Computed values

Cs₂PbSnCl₆ (P4/mmm) | HSEsol | theoretical energy band gap 2.08 eV
Au (Cmcm), substitutional Ag impurity, 12.5% Ag-doped, under +0.8% (11-20) epitaxial strain | WC+SOC (remark: doubtful) | density of states N(E) averaged over approximately E_F ± 0.4 eV 0.314 states/eV per atom
FeB (001) surface (Pnma), slab thickness = 5.9 Å | DFT (PBEsol) | magnetization M 0.86 μ_B/atom
GeSb₂Se₄ (11-20) surface (R-3m), slab thickness = 7.7 Å | r2SCAN meta-GGA | VBM depth below vacuum 4.94 eV
D03 Fe3Ga (Fm-3m), (110) surface, 4.0 Å film | DFT (PBE) (remark: doubtful: it includes the strain energy of another functional's geometry) | surface energy 1.70 J/m²
Ba₂SrSn₃O₉ (P-3m1) | MACE-MPA-0 (machine-learned potential) | polycrystalline transverse sound velocity 3.540 km/s | θ_D from elastic constants 480.7 K
MnPtSe₄, atomically thin sheet | WC | magnetization M 0.50 μ_B/atom
HfZrC (Pmn2₁) | r2SCAN meta-GGA | lattice parameter a 3.382 Å | b 5.457 Å | unit-cell edge length c 5.453 Å
SiO₂ (Pna2₁) | HSE06@PBE | theoretical minimum vertical band gap 7.566 eV; vs lab value: SiO2 (P42/mnm): optical gap = 8.75 eV (single crystal, 290 K, optical absorption threshold)
RhCo, (100) film, about 8 Å thick ({0001} on the underlying hexagonal axes), with Al for the outermost Co | AM05 | magnetization M 0.53 μ_B/atom
CoNi₄Si₁₀ (001) surface (C2/m), slab thickness = 8.1 Å | vdW-DF2 | workfunction 4.94 eV
TiSn₂S₆ (C2/m), atomically thin sheet, N = 2 layers | PBE+D3(BJ) | theoretical energy band gap 0.50 eV
hexagonal Li3P (P63/mmc), Zn substituting for Li (9-fold site), under +2% of biaxial strain in the (0001) plane, 1 in 54 | PBE+D3(BJ) (remark: doubtful: it includes the strain energy of another functional's geometry) | ΔE_sub 1.10 eV
AlInS₃ (R3c) | MACE-MPA-0 (machine-learned potential) | ΔE_f -0.74 eV/atom
Pb₂ZrTiO₆ (P4mm), neutral Ti self-interstitial, 30-atom supercell, referenced to the pure elements | DFT-LDA (remark: doubtful: it includes the strain energy of another functional's geometry) | E_form 0.97 eV
Sr2Pb3 (P4/mbm), (100) surface, 16.9 Å film | DFT (PBEsol) (remark: doubtful: it includes the strain energy of another functional's geometry) | surface energy 0.59 J/m²
rutile GeO₂ (P4₂/mnm), Ti substitutional on Ge, sublattice concentration 1/8 | r2SCAN0 | theoretical maximum gap around the Fermi energy 4.908 eV | theoretical occupied-unoccupied gap 4.908 eV; vs lab value: undoped GeO2 (rutile, P42/mnm): band gap = 4.68 eV (10 K, optical absorption)
Ge2N2O (Imm2), (110) surface, 5.9 Å film | DFT (PBE) | theoretical minimum vertical band gap 1.804 eV
Ge₂RhVTe₆ (R3) | DFT-LDA | density of states N(E) averaged over approximately E_F ± 0.2 eV 0.473 states/eV per atom | DOS spin polarization near E_F 81.21 % | largest on-site spin moment 1.825 Bohr magnetons
rutile VO2 (P42/mnm), neutral V vacancy, 24-atom cell | DFT (PBEsol) | density of states N(E) averaged over approximately E_F ± 0.4 eV 0.329 states/eV per atom | DOS spin polarization near E_F 52.21 % | net spin magnetic moment per cell 2.927 Bohr magnetons | largest on-site spin moment 0.561 Bohr magnetons
AlWRu (P3m1), (11-20) surface, 7.1 Å film | DFT (PBE) | average nearest-neighbor distance ⟨d_NN⟩ 2.564 Å | height difference between the highest and lowest nuclei in the film 5.666 Å | separation of the closest pair of atoms 2.496 Å
PdAu (110) surface (P4/nmm), slab thickness = 4.0 Å | r2SCAN meta-GGA | density of states N(E) averaged over approximately E_F ± 0.2 eV 1.132 states/eV per atom
Sr4Hf2ZrNbO12 (I4/mmm) | revPBE (remark: doubtful: it includes the strain energy of another functional's geometry) | ΔE_f -3.20 eV/atom
InGa₃Sb₄ (P-43m), neutral Ga antisite on the Sb site, periodic cell with 32 atoms | DFT (PBE) | average outward relaxation of the first-neighbor shell around the defect -0.176 Å | largest host-atom relaxation distance 0.212 Å
Sc₂GaN₃ (100) surface (Cmc2₁), slab thickness = 5.4 Å | HSE06 hybrid DFT | electron affinity (EA) 1.78 eV
MgSiO₃ (100) surface (C2/m), slab thickness = 12.6 Å | SevenNet-0 (machine-learned potential) | surface energy 0.14 J/m²
LuOs3B2 (P6/mmm) | r2SCAN meta-GGA | density of states N(E) averaged over approximately E_F ± 0.4 eV 0.548 states/eV per atom
Ba₂TaSnO₆ (P4/mmm), Nb substitutional on Ta, sublattice concentration 1/4 | DFT (PBE) | density of states N(E) averaged over approximately E_F ± 0.4 eV 0.118 states/eV per atom
NaLiSiH6 (F-43m), neutral H vacancy, 36-atom cell | DFT (PBE) | net spin magnetic moment per cell 0.925 Bohr magnetons | largest on-site spin moment 0.100 Bohr magnetons
tetragonal InTe (100) surface (I4/mcm), slab thickness = 8.6 Å | HSEsol | VBM depth below vacuum 5.51 eV
Al2SeS, As substituting for Se in a sheet, 1 in 9 | HSE06@PBE (remark: doubtful) | VBM depth below vacuum 5.98 eV
MgZn₃Ge₄O₁₂ (C2) | DFT (PBEsol) | theoretical density 5.254 g cm⁻³ | average nearest-neighbor distance ⟨d_NN⟩ 1.807 Å | lattice parameter a 9.713 Å | b 9.037 Å | unit-cell edge length c 5.182 Å | β angle of the conventional unit cell 102.3 °